DFT results

| crystal | space group | functional | remark | result | expt. |
|---|---|---|---|---|---|
| In4Te2SeS | P3m1, no. 156 | PET-OMAD-S+D3(BJ) (machine-learned potential) | - | Hill shear modulus 15.03 GPa; Young's modulus (Voigt–Reuss–Hill average) 39.24 GPa; c11 62.59 GPa; c12 25.93 GPa; c13 18.62 GPa; c33 52.80 GPa | - |
| CuZnO2 | P-6m2 | MACE-MPA-0 (machine-learned potential) | doubtful: the cell is unstable against strain in DFT | Hill shear modulus 22.26 GPa; Young's modulus (Voigt–Reuss–Hill average) 63.60 GPa; c11 167.3 GPa; c12 152.8 GPa; c13 126.3 GPa; c33 191.7 GPa | - |
| c-Si | - | CHGNet 0.3.0 (machine-learned potential) | - | Hill shear modulus 42.40 GPa; Young's modulus (Voigt–Reuss–Hill average) 106.2 GPa; c11 120.0 GPa; c12 47.16 GPa; c44 46.94 GPa; ν_H 0.252 | shear modulus 66.2 GPa, Young's modulus 163 GPa, C11 165.64 GPa (diamond, single crystal), C12 64 GPa (single crystal, 300 K), C44 79.6 GPa (cubic, single crystal, 298 K), Poisson's ratio 0.23 (substrate) |
| SnSi3 | P-4m2, no. 115 | r²SCAN | - | Hill shear modulus 52.74 GPa; Young's modulus (Voigt–Reuss–Hill average) 129.2 GPa; c11 156.6 GPa; c12 26.31 GPa; c13 51.31 GPa | - |
| wurtzite BeS | - | PET-MAD-S 1.6 (machine-learned potential) | - | Hill shear modulus 64.28 GPa; Young's modulus (Voigt–Reuss–Hill average) 157.6 GPa; c11 190.1 GPa; c12 58.54 GPa; c13 37.00 GPa; c33 217.5 GPa | - |
| TiRuNi2Si8 | Cmmm, no. 65 | PET-OMat-S (machine-learned potential) | - | Hill shear modulus 68.17 GPa; Young's modulus (Voigt–Reuss–Hill average) 176.1 GPa | - |
| InGaAlN3 | P3m1, no. 156 | DFT-LDA | - | Hill shear modulus 86.33 GPa; Young's modulus (Voigt–Reuss–Hill average) 222.6 GPa; c11 307.6 GPa; c12 108.6 GPa; c13 93.65 GPa | - |
| coloradoite (HgTe) | - | GGA-PBEsol | - | Hill shear modulus 14.27 GPa; Young's modulus (Voigt–Reuss–Hill average) 38.44 GPa; relative energy vs. the P3121 polymorph -83.57 meV atom⁻¹; ν_H 0.347; polycrystalline P-wave velocity 2.782 km s⁻¹; transverse elastic wave velocity in the polycrystal 1.346 km s⁻¹ | shear modulus 14.7 GPa, Young's modulus 39.4 GPa (290 K, Hill average from single-crystal stiffnesses), Poisson's ratio 0.35 (290 K, Hill average from single-crystal stiffnesses), longitudinal speed of sound 2.76 km/s (298 K) |
| GeSi4 | R-3m, no. 166 | MACE-MPA-0 (machine-learned potential) | - | Hill shear modulus 46.85 GPa; Young's modulus (Voigt–Reuss–Hill average) 118.1 GPa; c11 154.5 GPa; c12 51.64 GPa; c13 40.11 GPa; c33 165.4 GPa | Si0.8Ge0.2 (alloy, Fd-3m): Young's modulus 141 GPa (polycrystal, n-type, spark plasma sintered, nanoindentation) |
| L12 MnZn3 | Pm-3m | PET-OMat-S (machine-learned potential) | not the ground state | Hill shear modulus 72.18 GPa; Young's modulus (Voigt–Reuss–Hill average) 189.5 GPa; c11 213.6 GPa; c12 145.8 GPa; c44 119.0 GPa; ν_H 0.312 | - |
| trigonal Te | P3121 | PBE+D3(BJ) | - | Hill shear modulus 23.78 GPa; Young's modulus (Voigt–Reuss–Hill average) 58.55 GPa; c11 54.56 GPa; c12 12.14 GPa; c13 33.28 GPa; c33 86.73 GPa | shear modulus 16 GPa (trigonal), Young's modulus 41 GPa, C11 32.57 GPa (trigonal, single crystal, 298 K), C12 9 GPa (single crystal, 293 K, ultrasonic), C13 25 GPa (trigonal, adiabatic), C33 70.8 GPa (single crystal) |
| RbTaO3 | Amm2 | DFT-LDA | doubtful: the cell is unstable against strain in DFT | Hill shear modulus 112.6 GPa; Young's modulus (Voigt–Reuss–Hill average) 282.5 GPa; ν_H 0.255; polycrystalline P-wave velocity 6.454 km s⁻¹; transverse elastic wave velocity in the polycrystal 3.702 km s⁻¹; Debye temperature derived from elastic moduli 524.6 K | - |
| In2GaPAs2 | Cm, no. 8 | MACE-MPA-0 (machine-learned potential) | - | Hill shear modulus 26.01 GPa; Young's modulus (Voigt–Reuss–Hill average) 68.23 GPa; ν_H 0.311; empirical Vickers hardness estimate 3.928 GPa; polycrystalline P-wave velocity 4.363 km s⁻¹; transverse elastic wave velocity in the polycrystal 2.283 km s⁻¹ | - |
| NiO | R-3m | SevenNet-l3i5 (machine-learned potential) | - | Hill shear modulus 81.65 GPa; Young's modulus (Voigt–Reuss–Hill average) 209.2 GPa; ν_H 0.281; polycrystalline P-wave velocity 6.378 km s⁻¹; transverse elastic wave velocity in the polycrystal 3.521 km s⁻¹; Debye temperature derived from elastic moduli 553.2 K | shear modulus 89.5 GPa (trigonal, single crystal, 300 K, Hill average from single-crystal constants, ultrasonic pulse), Young's modulus 231.9 GPa (single crystal, 298 K, Voigt-Reuss-Hill average of measured pseudocubic elastic constants), Poisson's ratio 0.28 (single crystal, 298 K, Voigt-Reuss-Hill average of measured pseudocubic elastic constants), longitudinal speed of sound 6.58 km/s (trigonal, single crystal, 296 K, Hill average from single-crystal constants, ultrasonic pulse), transverse speed of sound 3.651 km/s (trigonal, single crystal, 296 K, Hill average from single-crystal constants, ultrasonic pulse), Debye temperature 571.8 K (trigonal, single crystal, 300 K, from elastic constants, ultrasonic pulse) |
| BaSrHfPbO6 | P42/mmc, no. 131 | GGA-PBEsol | - | Hill shear modulus 81.25 GPa; Young's modulus (Voigt–Reuss–Hill average) 205.7 GPa; c11 251.9 GPa; c12 112.7 GPa; c13 74.66 GPa | - |
| GeSn2SSe2 | P3m1, no. 156 | PET-OMAD-S (machine-learned potential) | - | Hill shear modulus 19.82 GPa; Young's modulus (Voigt–Reuss–Hill average) 51.58 GPa; c11 79.62 GPa; c12 24.95 GPa; c13 34.15 GPa; c33 49.54 GPa | - |
| HfZrGe2O8 | C222, no. 21 | SevenNet-0 (machine-learned potential) | - | Hill shear modulus 51.00 GPa; Young's modulus (Voigt–Reuss–Hill average) 138.8 GPa; ν_H 0.361; polycrystalline P-wave velocity 6.327 km s⁻¹; transverse elastic wave velocity in the polycrystal 2.952 km s⁻¹; Debye temperature derived from elastic moduli 422.6 K | - |
| ScNbIr6B | F-43m, no. 216 | MACE-MPA-0 (machine-learned potential) | - | Hill shear modulus 135.5 GPa; Young's modulus (Voigt–Reuss–Hill average) 353.2 GPa; c11 482.3 GPa; c12 207.7 GPa; c44 134.3 GPa | - |
| ZrGeSi2O8 | Cmm2 | SevenNet-0+D3(BJ) (machine-learned potential) | - | Hill shear modulus 121.9 GPa; Young's modulus (Voigt–Reuss–Hill average) 311.3 GPa | - |
| Cd2SnSiO6 | R3, no. 146 | MACE-MPA-0 (machine-learned potential) | - | Hill shear modulus 42.82 GPa; Young's modulus (Voigt–Reuss–Hill average) 116.3 GPa; c11 272.0 GPa; c12 130.6 GPa; c13 69.83 GPa; c33 188.1 GPa | - |
| In2AlAs2Sb | Imm2, no. 44 | PET-OMat-S (machine-learned potential) | - | Hill shear modulus 25.90 GPa; Young's modulus (Voigt–Reuss–Hill average) 65.97 GPa; ν_H 0.273; empirical Vickers hardness estimate 3.911 GPa; polycrystalline P-wave velocity 4.106 km s⁻¹; transverse elastic wave velocity in the polycrystal 2.293 km s⁻¹ | - |
| Zn2GaSc3O8 | Cm | SevenNet-l3i5 (machine-learned potential) | - | Hill shear modulus 58.25 GPa; Young's modulus (Voigt–Reuss–Hill average) 155.1 GPa; ν_H 0.331; polycrystalline P-wave velocity 7.135 km s⁻¹; transverse elastic wave velocity in the polycrystal 3.585 km s⁻¹; Debye temperature derived from elastic moduli 521.0 K | - |
| NiAg | P-6m2, no. 187 | PET-OMat-S (machine-learned potential) | - | Hill shear modulus 50.71 GPa; Young's modulus (Voigt–Reuss–Hill average) 134.6 GPa; c11 212.5 GPa; c12 105.3 GPa; c13 76.06 GPa; c33 225.9 GPa | - |
| MgCdSe2 | I-42d, no. 122 | MACE-MPA-0 (machine-learned potential) | - | Hill shear modulus 15.34 GPa; Young's modulus (Voigt–Reuss–Hill average) 41.03 GPa; c11 53.57 GPa; c12 36.00 GPa; c13 36.49 GPa; c33 54.11 GPa | - |